Task: estimate the AMSET (on HSE06's bands) result for N1 Sb1 Sr3 (P63/mmc, #194).
Answer: μe in the photodiode 37.9 cm²/(V s) and mobility μp of holes in the photodiode material 75.7 cm²/(V s)

Q: What does r²SCAN give for chalcopyrite ZnGeAs2 (I-42d, #122) (temperature: 300)?
A: The largest eigenvalue of κ_lat (r2SCAN, phonon BTE, T = 300 K) is 20.08 W/m·K, the direction-averaged phonon thermal conductivity of the isotopically pure crystal at 300 K from the Boltzmann transport equation with r2SCAN is 20.18 W/m·K, the τ_4ph⁻¹/τ_tot⁻¹ for heat-carrying modes (r2SCAN-BTE, T = 300 K) is 8.5 %, the Λ50 at 300 K (phonon BTE, r2SCAN) is 208.1 nm, the lattice contribution to the thermal conductivity along a at 300 K (Boltzmann transport, r2SCAN functional) is 19.31 W/m·K and the phonon thermal conductivity along b at 300 K from r²SCAN Boltzmann transport calculations is 19.31 W/m·K.
Experimentally, ZnGeAs2 (I-42d) has a thermal conductivity of 11.3 W/(m K) (298 K).

Q: What does r²SCAN give for Ca1 Ge1 N1 (P-3m1, #164) (temperature: 300, grain: 20) (remark: without scattering by electrons; metallic, and in good metals electrons carry most of the heat; the lattice part leaves out scattering by electrons, so may be too high)?
A: The largest eigenvalue of κ_lat (r2SCAN, phonon BTE, T = 300 K) is 19.89 W/m·K, the direction-averaged phonon thermal conductivity of the isotopically pure crystal at 300 K from the Boltzmann transport equation with r2SCAN is 16.28 W/m·K, the lattice contribution to the thermal conductivity along a at 300 K (Boltzmann transport, r2SCAN functional) is 13.53 W/m·K, the phonon thermal conductivity along b at 300 K from r²SCAN Boltzmann transport calculations is 13.53 W/m·K and the lattice thermal conductivity along [001] at 300 K obtained by solving the BTE with r2SCAN force constants is 19.89 W/m·K.

Q: What does r²SCAN give for In2 N3 Zr5 (R-3m, #166)?
A: The total magnetic moment per atom is 0.00 μB per atom.

Q: What does r2SCAN, from the Fermi surface give for Ba2 Bi2 O7 Rb1 (I4/mmm, #139)?
A: The ⟨ωp⟩ is 2.37 eV.

Task: estimate the r²SCAN result for Cu2 In1 S3 (Cc, #9).
Answer: enthalpy of formation -0.53 eV/atom

Task: estimate the r²SCAN result for Ge2 Ti2 V1 (P4/mbm, #127).
Answer: crystal density 6.29 g/cm3, energy above the convex hull of competing phases 71 meV per atom, cohesive energy Ec 4.97 eV/atom and D(EF) 0.51 per eV per atom

Task: estimate the r2SCAN+U result for Al2 Ga2 O9 Sb2 (Pbam, #55).
Answer: bulk modulus B 113 GPa

Task: estimate the strained cells' levels (r2SCAN, without spin-orbit coupling) result for Be1 Sb2 Sn1 (I-42d, #122) (temperature: 900, bands: hse06, carriers: holes, doping: 19).
Answer: valence-band deformation potential 2.3 eV

Q: What does r²SCAN give for Co1 Os1 S4 (P21/c, #14)?
A: The enthalpy of formation is -0.47 eV/atom.

Q: What does r²SCAN give for Ga1 Ru3 Sc4 (R-3m, #166)?
A: The r2SCAN resistivity of a square wire of width 8 nm at 300 K, including any spin-orbit correction is 38.2 uOhm cm, the Drude momentum relaxation time of electrons at 300 K in r2SCAN, with any spin-orbit coupling correction included is 16.2 fs, the ρph(77 K) from Ziman's formula (r2SCAN, with any SOC correction) is 2.88 uOhm cm, the plasma energy ħω_p (r2SCAN) is 3.94 eV, the r2SCAN phonon-limited temperature coefficient of resistivity α at 300 K with any correction for spin-orbit coupling is 0.368 % per K and the ρ_max/ρ_min over directions (r2SCAN, SOC-corrected where applicable) is 1.06.

Q: What does r²SCAN give for Ge1 Na1 Ni2 (P63/mmc, #194)?
A: The volume per atom is 17.8 Å3/atom.

Q: What does Ziman's formula (on r2SCAN's electron-phonon coupling, with PBEsol's spin-orbit correction) give for Al1 Si1 W1 (P3212, #153)?
A: The r2SCAN phonon-limited temperature coefficient of resistivity α at 300 K with any correction for spin-orbit coupling is 0.387 % per K.

Task: estimate the r²SCAN result for the (001) surface of marcasite-type RuAs2 (Pnnm).
Answer: surface formation energy 1.56 J/m^2

Q: What does r2SCAN, from the optical spectrum give for Ga1 Mn3 V2 (P-3m1, #164)?
A: The conduction-electron plasma energy is 3.78 eV.

Task: estimate the HSE result for O8 Pb3 V2 (C2, #5).
Answer: volume per atom 16.0 Å3/atom
In experiments on O8 Pb3 V2 (R-3m), the volume is 16.27 Å³/atom (diffraction).